HSEsol+SOC predicts that VBi2SbO8 (space group I-4, No. 82) (remark: doubtful: the cell and its end members may not have kept one structure) has a mixing energy relative to BiVO4 and BiSbO4 in the I41/a structure of 13.43 meV/atom.
HLE16 gives the silver(I) selenide (010) surface (space group Pnma, No. 62) (9.6 Å thick film) a theoretical minimum direct band gap of 1.863 eV. In the lab, bulk Ag2Se (P212121) shows a band gap of 0.07 eV (approximate).
DFT-LDA gives a neutral Ta vacancy (next to 6 Ir, 5 Si, 2 Ta and 2 Zr) in Ir4Ta3ZrSi4 (space group Pm, No. 6) (24-atom simulation cell) a DOS near EF (about ±0.4 eV) of 0.522 states/eV per atom.
DFT (PBEsol) predicts that LaCsTe2 (space group R3m, No. 160) has an electron effective mass of 0.61 m₀.
r2SCAN meta-GGA predicts that the NbTa2ZrN4 (110) surface (space group P4mm, No. 99) (4.4 Å thick film) has a nearest-neighbor distance averaged over all atoms of 2.164 Å, a slab thickness between the outermost nuclei of 2.610 Å and a shortest interatomic distance of 2.128 Å.
DFT (PBEsol) predicts that a W-on-vanadium substitution (8-fold site) in Mn4V3Si (space group R-3m, No. 166) (1/12 substitution) has a DOS near EF (about ±0.4 eV) of 0.637 states/eV per atom, a spin polarization near EF of -20.30 %, a total magnetization of the cell of 2.754 Bohr magnetons and a highest spin magnetic moment among all atomic sites of 0.419 Bohr magnetons.
HSE06 hybrid DFT gives Cu5Rh (space group R32, No. 155) a DOS near EF (about ±0.2 eV) of 0.299 states/eV per atom.
r2SCAN meta-GGA gives the Hg4CdSeTe4 (010) surface (space group Imm2, No. 44) (4.6 Å thick film) an E_vac − E_VBM of 5.30 eV.
DFT (PBEsol) gives the Sn3CdSe4 (10-10) surface (space group R-3m, No. 166) (3.6 Å thick film) an electron affinity of 4.45 eV.
HSE06 hybrid DFT gives Ta3NbMo4 (space group P4/mmm) a DOS near EF (about ±0.4 eV) of 0.618 states/eV per atom.
mTASK predicts that Sn3Pt2 (space group P6_3/mmc, No. 194) has a DOS near EF (about ±0.4 eV) of 0.283 states/eV per atom.
r²SCAN+D3(BJ)-ATM gives PtSn4S8Se2 (space group Cm, No. 8) (remark: doubtful) a reciprocal of the direction-averaged inverse hole effective mass of 0.645 m₀.
r2SCAN meta-GGA predicts that the CuIrHfSc (110) surface (space group F-43m, No. 216) (11.4 Å thick film) has a γ_surf of 1.60 J m⁻².
r2SCAN meta-GGA predicts that Zn3MgS2Te2 (space group Pm, No. 6) has a cell parameter a of 6.675 Å, a cell parameter along the b axis of 4.090 Å and a lattice constant c of 7.248 Å.
DFT (PBEsol) gives InNi6V (space group P4/mmm, No. 123) (remark: doubtful: the average over energy may be far from the value at the Fermi level itself, and can even change the other way) a DOS near EF (about ±0.4 eV) of 0.677 states/eV per atom.
r2SCAN meta-GGA predicts that a freestanding sheet of AlGaS3 (space group Cmc2_1, No. 36) (2-layer) has a theoretical minimum direct band gap of 3.382 eV.
DFT (PBEsol) gives the La2BaO2 (100) surface (space group I4/mmm, No. 139) (8.3 Å thick film) a work function φ of 2.38 eV.
r²SCAN+D3(BJ) gives a neutral I vacancy in Sr2PtI (space group P21/m) (32-atom cell, from the pure elements) (remark: doubtful: it includes the strain energy of another functional's geometry) a defect formation energy of 3.95 eV.
r2SCAN meta-GGA gives neutral interstitial H in CuPt7Ca2P3 (space group I-4m2, No. 119) (26-atom simulation cell) a DOS near EF (about ±0.4 eV) of 0.410 states/eV per atom.
HSE06 hybrid DFT predicts that LiRbCl2 (space group P4/nmm, No. 129) has a ΔHf of -2.01 eV per atom.
HSE06 hybrid DFT gives the AlCo8 (001) surface (space group I4/mmm, No. 139) (3.5 Å thick film) (remark: doubtful: the cells may be in different spin or electronic states, so their differences needn't come from the stated change) a net magnetization of 1.67 Bohr magnetons per atom.
HSE06 hybrid DFT gives the neutral C self-interstitial in W3Ta2C5 (space group P-6m2, No. 187) (40 atoms per supercell, pure elements as reference) (remark: doubtful: it includes the strain energy of another functional's geometry) a defect formation energy of -0.40 eV.
DFT (PBEsol) gives Pt3NiNb4 (space group Fmm2, No. 42) a DOS near EF (about ±0.4 eV) of 0.873 states/eV per atom and a mixing energy relative to NbPt and NbNi in the Pmma structure of 13.73 meV/atom.
HSE06 hybrid DFT predicts that the zirconium titanate (100) surface (space group P-42_1m, No. 113) (9.4 Å thick film) has a theoretical minimum direct band gap of 4.603 eV. When bulk ZrTiO4 (alloy, Pbcn) is measured, the band gap is 3.65 eV (diffuse reflectance at room temperature).
r2SCAN meta-GGA gives the Au2Mg4Ca (001) surface (space group P4_2/mnm, No. 136) (6.7 Å thick film) a γ_surf of 0.95 J m⁻².
DFT (PBEsol) gives the Sn2Mg (110) surface (space group C2/m, No. 12) (12.3 Å thick film) a work function φ of 3.71 eV.
MACE-MPA-0 (machine-learned potential) predicts that VCu2 (space group P6/mmm) has a shear modulus (VRH average) of 71.88 GPa, an E_VRH of 185.6 GPa, an elastic stiffness c11 of 294.8 GPa, an elastic stiffness c12 of 102.8 GPa, an elastic stiffness c13 of 76.70 GPa and an elastic stiffness c33 of 242.4 GPa.
r2SCAN meta-GGA gives a neutral Ge vacancy (site 2 of 7) in Ge7Si4C3 (space group R3m, No. 160) (42-atom simulation cell) a DOS near EF (about ±0.4 eV) of 0.121 states/eV per atom.
PET-OMat-S (machine-learned potential) gives the (110) surface of Ba2MgAu (space group P4/mmm) (5.7 Å film) a γ_surf of 0.28 J m⁻².
DFT (PBEsol) predicts that the IrWHf2O8 (010) surface (space group Cmm2, No. 35) (10.2 Å thick film) has a DOS near EF (about ±0.2 eV) of 0.191 states/eV per atom.
HSE06 hybrid DFT predicts that the (110) surface of Ag2SnTe3 (space group Cmc21) (13.5 Å film) has an electron affinity of 4.23 eV.
PET-MAD-S 1.6 (machine-learned potential) gives a Li-on-Mg substitution in Rh2Mg2Sr (space group I4/mmm, No. 139) (1/10 substitution) a ΔE_sub of 0.81 eV.